Computed values

In experiments on HgBr (I4/mmm), the volume is 30.00 Å³/atom (diffraction).
Task: estimate the rev-vdW-DF2 result for mercurous bromide (HgBr) in P63mc, hexagonal.
Answer: volume per atom 32.2 Å^3/atom

Task: estimate the BLYP result for Ru4HfZrSi4 in P4/mmm.
Answer: volume per atom 16.4 Å^3/atom

Task: estimate the PBEsol result for the Mn-Fe-Pt-Ni compound MnFe2PtNi12 in R-3m, rhombohedral.
Answer: volume per atom 11.0 Å^3/atom

When AlAg (R-3m) is measured, the volume is 17.18 Å³/atom (diffraction).
Q: What does r2SCAN give for AlAg in P4/mmm?
A: The volume per atom is 16.5 Å^3/atom.

Q: What does PET-OMAD-S (machine-learned potential) give for Si5Ge7 in Cm (at 3 GPa)?
A: The volume per atom is 20.7 Å^3/atom.

Task: estimate the GFN1-xTB (tight binding) result for ordered Ge0.25Si0.75C in Cm, monoclinic (biaxial ε_∥ = +1%, (001) plane).
Answer: volume per atom 12.0 Å^3/atom

Q: What does PBE+D3(BJ) give for Al3P2Sb in Imm2, orthorhombic?
A: The volume per atom is 22.9 Å^3/atom.

When Cu2O (Pn-3m) is measured, the volume is 12.97 Å³/atom (diffraction).
Q: What does LDA give for Cu2O in Pn-3m?
A: The volume per atom is 12.2 Å^3/atom.

Task: estimate the PET-MAD-S 1.6+D3(BJ) (machine-learned potential) result for BiSb3Se3Te3 in R3m (+1.6% uniaxial strain along [100]).
Answer: volume per atom 30.5 Å^3/atom

Task: estimate the PBEsol result for Ga2AlSb3 in P3m1.
Answer: volume per atom 28.7 Å^3/atom

Q: What does GFN1-xTB (tight binding) give for ordered Ge0.875Si0.125 in P3m1, trigonal?
A: The volume per atom is 24.0 Å^3/atom.

Q: What does PET-OMat-S (machine-learned potential) give for ordered Sc0.5Al0.5N in P3m1, trigonal?
A: The volume per atom is 12.6 Å^3/atom.

Q: What does PBE+D3(BJ) give for the bismuth vanadium sulfide BiVS4 in P-6m2, hexagonal?
A: The volume per atom is 20.0 Å^3/atom.

Task: estimate the SevenNet-l3i5 (machine-learned potential) result for InGaAlSb3 in P3m1.
Answer: volume per atom 32.3 Å^3/atom

Task: estimate the SevenNet-l3i5+D3(BJ) (machine-learned potential) result for ordered GaSe0.5S0.5 in P63mc, hexagonal (-2% [1-100] uniaxial strain).
Answer: volume per atom 22.9 Å^3/atom

Task: estimate the r2SCAN result for the Ca-Cd-Zn compound CaCdZn10 in P6/mmm, hexagonal (+3.6% [11-20] uniaxial strain).
Answer: volume per atom 16.8 Å^3/atom